Simulation summary

EAM (force field) run on NiPd3Au3Al (space group C222) (remark: doubtful: it relaxed to a cell whose proportions differ from the given one's by over 8%) finished: volume per atom = 15.4 Å3/atom
r2SCAN+D4+SOC run on CdSrRb2As2 (space group P-4m2, tetragonal) finished: volume per atom = 33.3 Å3/atom
HSE06 run on Al2PtIrMg4 (space group P-6m2, hexagonal), +2% equibiaxial strain in (0001) finished: volume per atom = 18.0 Å3/atom
PBEsol run on Pb2Ca2KRb3 (space group Pm, monoclinic), +1% equibiaxial strain in (100) finished: volume per atom = 49.9 Å3/atom
HSE06 run on Ga2Ni4YLa (space group P-6m2, hexagonal), +1.2% equibiaxial strain in (0001) finished: volume per atom = 17.4 Å3/atom
LDA run on HfOCl2 (space group R3m, rhombohedral), at 0.5 GPa finished: volume per atom = 17.1 Å3/atom
PBEsol run on FeNaCs2F6 (space group Fm-3m, cubic) finished: volume per atom = 16.4 Å3/atom; vs expt.: volume 16.68 Å³/atom (diffraction)
HSE06 run on PbLi2GeS3Se (space group Cc, monoclinic) finished: volume per atom = 21.9 Å3/atom
PBEsol run on AgAu6Nb (space group C2/m, monoclinic) finished: volume per atom = 17.1 Å3/atom
HSE06 run on AuAgK2Rb2P2 (space group Pm, monoclinic), +0.75% equibiaxial strain in (010) finished: volume per atom = 30.4 Å3/atom
HSE06+D3 run on BiSbS4 (space group P1, triclinic), P1 atomic arrangement with 60% mixed pairs finished: volume per atom = 24.4 Å3/atom
PET-OMAD-S (machine-learned potential) run on pre-perovskite lead titanate (space group I4/m, tetragonal) finished: volume per atom = 14.6 Å3/atom; vs expt.: volume 14.65 Å³/atom (293 K, diffraction)